Computed values

Ruddlesden-Popper Zn$_2$K$_3$F$_7$ by PET-MAD-S 1.6 (machine-learned potential) -> V/N 14 Å³/atom [experiment: volume = 14.60 Å³/atom (diffraction)]